DFT-r2SCAN gives the SiTa (0001) surface in No. 194 (4.9 Å thick film) a work function of 4.91 eV.
Measurements on TaC (Fm-3m) find a work function of 3.8 eV. DFT-r2SCAN predicts that the B1 tantalum(IV) carbide (110) surface (11.0 Å thick film) has a work function of 4.03 eV.
DFT (LDA) predicts that the C3Ti2V (001) surface in No. 71 (13.5 Å thick film) has a work function of 3.50 eV.
DFT-PBEsol predicts that the (001) face of NbH (niobium monohydride) in No. 139 (11.8 Å thick film) has a work function of 3.79 eV.
DFT-PBE gives a (100) film of GaAl3 (about 13 Å thick ({211} on the underlying cubic axes), with Ge for the outermost Ga) a work function of 4.26 eV.
DFT-r2SCAN gives the CoNiPd (11-20) surface in No. 156 (5.3 Å thick film) a work function of 4.44 eV.
DFT-PBE predicts that a free-standing 2D crystal of S4TaZr in No. 10 (number of layers: 2) has a work function of 5.28 eV.
DFT-PBEsol predicts that the PbSe5Sn4 (100) surface in No. 139 (6.3 Å thick film) has a work function of 4.24 eV.
DFT-PBEsol predicts that the B3Ru2 (10-10) surface in No. 194 (10.0 Å thick film) has a work function of 5.10 eV.
DFT-PBEsol predicts that the Cu2Mg2SbSn (100) surface in No. 31 (4.3 Å thick film) (remark: doubtful: the k-mesh, or the interpolation on it, may be too coarse) has a work function of 4.19 eV.
PBE+D3(BJ) gives a sheet of YNbSe4 in P2/m (2 layers) a work function of 5.71 eV.
DFT-PBEsol predicts that the InN3Sc2 (10-10) surface in No. 164 (5.6 Å thick film) has a work function of 2.90 eV.
DFT-PBE gives the CdNiSb4 (001) surface in No. 14 (6.6 Å thick film) a work function of 4.63 eV.
DFT-PBEsol predicts that the B20 manganese silicide (001) surface in No. 198 (8.9 Å thick film) has a work function of 4.34 eV.
rVV10 gives a free-standing 2D crystal of FeOCl (iron(III) oxychloride) in No. 59 (number of layers: 3) (remark: not the ground state) a work function of 6.56 eV.
DFT-PBEsol gives the (010) surface of TaWSi4 in Cmmm (11.9 Å film) a work function of 4.35 eV.
DFT (LDA) predicts that the CoHf2Mn (110) surface in No. 123 (6.6 Å thick film) (remark: doubtful) has a work function of 4.12 eV.
DFT-PBEsol predicts that the GeSiTi2 (010) surface in No. 12 (3.6 Å thick film) has a work function of 3.88 eV.
DFT-PBE gives the (110) surface of PtNiSi in F-43m (7.8 Å film) a work function of 4.96 eV.
DFT (LDA) predicts that the NbW (010) surface in No. 65 (18.2 Å thick film) has a work function of 4.88 eV.
Experimentally, Ge2Sb2Te5 (metastable rock salt, Fm-3m) has a work function of 5.1 eV (film, (111) face, laser photoemission). DFT-PBEsol gives the (010) face of Ge2Sb2Te5 (GST225) in No. 8 (9.0 Å thick film) (remark: doubtful: the cell's symmetry or starting geometry may have kept it from a lower structure) a work function of 4.64 eV.
Experiment gives LiCoO2 (R-3m) a work function of 4.36 eV (p-type). DFT-PBE predicts that the (110) surface of LiCoO2 in P4/mmm (8.3 Å film) has a work function of 4.66 eV.
revPBE+D3(BJ) predicts that the CGeSi2 (11-20) surface in No. 160 (5.0 Å thick film) has a work function of 4.74 eV.
As measured, Ca2N (R-3m) has a work function of 2.6 eV (plane perpendicular to the anionic electron layer). DFT (LDA) gives the (11-20) face of Ca2N (calcium subnitride) in No. 166 (8.9 Å thick film) a work function of 2.58 eV.
DFT-PBE predicts that the AsFe2I (11-20) surface in No. 187 (7.5 Å thick film) has a work function of 4.18 eV.
AM05 predicts that the (101) face of BaMn2As2 (barium manganese arsenide) in No. 139 (7.5 Å thick film) (remark: not the ground state) has a work function of 3.47 eV.
DFT-PBE gives the B2 AlPd (110) surface (10.8 Å thick film) a work function of 4.74 eV.
DFT-PBEsol gives the (100) surface of ZrTiGe2Si2 in C2 (6.6 Å film) a work function of 4.16 eV.
DFT-PBE predicts that the (11-20) surface of silver subfluoride (Ag2F) in P-3m1 (6.1 Å film) has a work function of 4.71 eV.
DFT-PBEsol predicts that the (100) surface of PtNiAl2 in P21 (4.7 Å film) has a work function of 4.71 eV.
DFT-PBEsol gives the C3HfTa2 (10-10) surface in No. 164 (5.5 Å thick film) a work function of 4.58 eV.
DFT-PBE predicts that the (100) surface of CaMnSi in P4/nmm (5.9 Å film) has a work function of 3.19 eV.